Computed values

GdFeO3 (space group Pnma) / B3LYP / calculated band gap 3.54 eV [experimental value: band gap 2.18 eV (powder, UV-vis diffuse reflectance)]